First-principles data

When AgNi2Sb (Fm-3m, no. 225) is calculated with DFT-r2SCAN, the heat of formation is 0.1 eV per atom. When 4H-SiC (P63mc, no. 186) (+1.6% uniaxial strain along [11-20]) is calculated with DFT-PBEsol, the V/N is 10 Å³ per atom. When unstrained SiC (R3m) is measured, the volume is 10.33 Å³/atom (diffraction).